Q: What does WC give for a two-dimensional structure of PbSnO<sub>2</sub> (under an in-plane biaxial strain of +1%) (remark: doubtful)?
A: The ionization energy is 5.62 eV.

Task: estimate the PBE result for Er<sub>3</sub>NiB<sub>5</sub>P<sub>2</sub> [Cmcm, #63].
Answer: formation energy -0.47 eV/atom

Task: estimate the PBE result for B27-titanium monoboride.
Answer: volume 10.7 Å³/atom
Experimentally, it has a volume of 10.67 Å³/atom (diffraction).

Q: What does PBEsol give for L11 CuPt?
A: The density is 16.08 g/cm³, the mean distance to the nearest neighbour is 2.627 Å, the lattice constant a is 2.701 Å, the lattice constant c is 12.68 Å and the mean distance from the Cu site to its 12 nearest neighbours is 2.664 Å.
In experiments on it, a = 2.7, c = 12.9 Å (L1_1 (rhombohedral, ordered)). In experiments on CuPt (rhombohedral mineral, R-3m), the density is 15.63 g/cm³ (calculated from X-ray cell).

Q: What does MACE-MPA-0 (machine-learned potential) give for TiZr<sub>2</sub>O<sub>6</sub> [Immm, #71]?
A: The volume is 10.8 Å³/atom.

Q: What does PBEsol give for Cu<sub>2</sub>GaScO<sub>4</sub> [P-3m1, #164]?
A: The shear modulus (Hill average) is 50.15 GPa, the Young's modulus (Hill average) is 135.7 GPa, the elastic constant C11 is 215.5 GPa, the elastic constant C12 is 80.62 GPa and the elastic constant C13 is 108.9 GPa.

Task: estimate the GLLB-SC result for ordered ZnS<sub>0.5</sub>Se<sub>0.5</sub> [P-4m2, #115] ((110) in-plane biaxial strain of +1.5%).
Answer: mean electron effective mass 0.15 m_e

Task: estimate the PET-OMat-S (machine-learned potential) result for AgNaClBr [P3m1].
Answer: elastic constant C44 2.82 GPa, Poisson's ratio (Hill average) 0.424, longitudinal speed of sound in a polycrystal 2.735 km/s, transverse speed of sound in a polycrystal 0.991 km/s and elastic Debye temperature 106.4 K